Computed values

hexagonal YPt2Sn (space group No. 194) / r²SCAN / calculated band-gap energy 0.00 eV
tetragonal LaCuOSe (space group No. 129) / HSE / calculated band-gap energy 2.68 eV [experiment: band gap 2.8 eV (powder, diffuse reflectance absorption edge)]